Computed values

## LuAu2 in I4/mmm, on the r2SCAN structure
RPA results
heat of formation: -0.83 eV/atom

## B19 TiPd in Pmma
revPBE results
lattice parameter a: 4.619 angstrom
unit-cell parameter b: 2.818 angstrom
c-axis lattice parameter: 4.927 angstrom
experiment: a = 4.55 Å (powder, X-ray diffraction, on the paper's own axes)

## K4Si23 in Pm-3n
r²SCAN+D4 results
lattice parameter a: 10.262 angstrom
experiment: a = 10.3 Å (diffraction)

## NaInSe2 in R-3m, no. 166
PBE results
average volume per atom: 24.9 Å^3/atom
experiment: volume 23.79 Å³/atom (diffraction)

## cubic BaF2 in Fm-3m
vdW-DF-cx results
theoretical minimum direct energy gap: 7.07 eV
experiment: smallest direct gap 11.0 eV (far-UV reflectance)

## Fe3Al2Si3O12 garnet
PBE results
theoretical minimum direct energy gap: 0.12 eV

## CeCoIn5 in P4/mmm, no. 123
revTPSS results
compression modulus: 80 GPa
experiment: bulk modulus 78.2 GPa (tetragonal HoCoGa5 type, powder, 295 K, high-pressure x-ray diffraction)

## mullite-type Bi2Ga4O9
B3LYP results
compression modulus: 95 GPa
experiment: bulk modulus 102 GPa (synchrotron powder XRD in diamond anvil cell)

## BaEr2ZnO5 in Pnma
HSE06 results
remark: 4f levels left out
theoretical minimum direct energy gap: 4.72 eV

## sphalerite-type CuF
r²SCAN0 results
magnetization M: 0.00 μB per atom

## AlSb in F-43m
PET-OMat, harmonic, on a structure that the potential relaxed and DFT didn't results
ω_TO(Γ): 304 cm-1
experiment: zone-centre TO phonon 319 cm⁻¹ (300 K)

## CeCo3B2 in P6/mmm, no. 191
LAK results
average volume per atom: 11.7 Å^3/atom
experiment: volume 11.23 Å³/atom (diffraction)

## brucite Mg(OH)2
PBE+D3 results
average volume per atom: 8.0 Å^3/atom
experiment: volume 8.15 Å³/atom (diffraction)

## GdPt in Pnma, no. 62
LDA results
heat of formation: -1.21 eV/atom
experiment: formation enthalpy -218.6 kJ/mol (powder, direct synthesis calorimetry)

## BiTeI in P3m1, no. 156
r²SCAN+rVV10, harmonic results
ω_max(Γ) with LO-TO splitting: 156 cm-1

## rock-salt CsH in Fm-3m, no. 225
revPBE results
average volume per atom: 36.1 Å^3/atom
experiment: volume 32.40 Å³/atom (diffraction)